Calculated properties

According to DFT-HSE06, Bi substituting for Sn (site 2 of 2) in BeCdSn2As4 [I-4] (1 in 8) has a calculated widest gap near the Fermi level of 0.288 eV and a calculated gap between filled and empty levels of 0.000 eV. According to DSH, Cd_Tl (site 2 of 2) in yttrium thallium indium bromide YTl₂InBr₆ [#146] (1 out of 6) (remark: doubtful) has a calculated widest gap near the Fermi level of 1.916 eV. At the DFT-r2SCAN level, La substituting for Sr in Sr2OsH6 [Fm-3m] (1 in 8) shows a calculated widest gap near the Fermi level of 2.674 eV and a calculated gap between filled and empty levels of 0.000 eV. According to PBEsol+SOC, zincblende BeS [#216] has a calculated widest gap near the Fermi level of 2.927 eV and a calculated gap between filled and empty levels of 2.927 eV. Experimentally, it has a band gap of 5.5 eV. At the r2SCAN+D3(BJ) level, ordered AlP₀.₈Sb₀.₂ [#82] shows a calculated widest gap near the Fermi level of 1.724 eV and a calculated gap between filled and empty levels of 1.724 eV. At the DFT (LDA) level, Hg_In in TlSe-type KInS₂ (1 out of 8) shows a calculated widest gap near the Fermi level of 1.838 eV and a calculated gap between filled and empty levels of 0.000 eV. According to DFT-r2SCAN, Cr substituting for Cd in Ag2CdSiS4 [Pmn21] (1 in 4) has a calculated widest gap near the Fermi level of 0.694 eV and a calculated gap between filled and empty levels of 0.694 eV. When undoped Ag2CdSiS4 (Pmn21) is measured, the band gap is 2.56 eV (powder, diffuse reflectance). At the DD-RSH-CAM level, S substituting for O in Fr2VOF5 [I4mm] (1 in 4) shows a calculated widest gap near the Fermi level of 5.731 eV and a calculated gap between filled and empty levels of 5.731 eV. At the DFT-HSE06 level, the francium potassium chromium oxide FrK₂CrO₄ [#121] (remark: doubtful) shows a calculated widest gap near the Fermi level of 2.194 eV. According to B1WC, SiC₂N₄ [#224] has a calculated widest gap near the Fermi level of 5.645 eV and a calculated gap between filled and empty levels of 5.645 eV. According to DFT-HSE06, Sc7NiCl12 [R-3] (remark: doubtful) has a calculated widest gap near the Fermi level of 1.095 eV. According to DFT-HSE06, ordered Zn₀.₅Hg₀.₅S₀.₅Se₀.₅ [#8] (biaxially strained by -3% in the ordered crystal's own (10-10) plane) has a calculated widest gap near the Fermi level of 1.259 eV and a calculated gap between filled and empty levels of 1.259 eV. At the DD-r2SCANH level, neutral In_Ga (site 4 of 4) in ordered In₀.₁₂₅Ga₀.₈₇₅P [#38] (32-atom simulation cell) shows a calculated widest gap near the Fermi level of 2.211 eV and a calculated gap between filled and empty levels of 2.211 eV. At the TM level, neutral V_Zn (site 1 of 4) in HgZn₂SSe₂ [#6] (24-atom simulation cell) shows a calculated widest gap near the Fermi level of 0.799 eV and a calculated gap between filled and empty levels of 0.000 eV. At the DD-PBE0 level, fergusonite YNbO₄ shows a calculated widest gap near the Fermi level of 5.770 eV and a calculated gap between filled and empty levels of 5.770 eV. Experimentally, it has an optical gap of 4.4 eV (at an unstated temperature, from Tauc plots of transmittance, on a single crystal). At the DFT-r2SCAN level, the barium silver gold oxide Ba₄AgAuO₆ [#63] shows a calculated widest gap near the Fermi level of 2.216 eV and a calculated gap between filled and empty levels of 2.216 eV. According to r2SCAN0, P_S (5-fold site) in lanthanum yttrium sulfide LaYS₃ [#11] (1 out of 24) has a calculated widest gap near the Fermi level of 2.326 eV, a calculated gap between filled and empty levels of 2.326 eV, a net spin moment of the cell of 1 μB and a largest spin moment on one atom of 0.554 μB. At the DD-PBE0 level, vanadium replacing manganese in yttrium zinc manganese oxide Y₂ZnMnO₆ [#12] (1 out of 4) shows a calculated widest gap near the Fermi level of 2.278 eV, a calculated gap between filled and empty levels of 2.278 eV, a net spin moment of the cell of 10 μB and a largest spin moment on one atom of 2.660 μB. According to DD-r2SCANH, Cr_Mg in rocksaline MgMoN₂ (1 out of 8) (remark: doubtful: the run may have ended in a false, metastable or unconverged electronic or spin state) has a calculated widest gap near the Fermi level of 0.367 eV. According to DFT-HSE06, neutral Tlᵢ in Tl₃SCl [#12] (30-atom simulation cell) has a calculated widest gap near the Fermi level of 0.551 eV and a calculated gap between filled and empty levels of 0.000 eV. At the DFT-HSE06 level, Ga_Si (site 2 of 4) in Ge₂Si [#8] (6.25% Ga doping) shows a calculated widest gap near the Fermi level of 0.671 eV and a calculated gap between filled and empty levels of 0.000 eV. At the evGW0@r2SCAN level, LaGaOSe₂ [#29] shows a calculated widest gap near the Fermi level of 2.955 eV and a calculated gap between filled and empty levels of 2.955 eV. At the HISS level, ZnIn₆SiN₈ [#111] shows a calculated widest gap near the Fermi level of 1.637 eV and a calculated gap between filled and empty levels of 1.637 eV. According to DFT-r2SCAN, Ga_Cd (site 1 of 3) in magnesium cadmium selenide MgCd₂Se₃ [#12] (1 out of 12) has a calculated widest gap near the Fermi level of 0.355 eV and a calculated gap between filled and empty levels of 0.000 eV.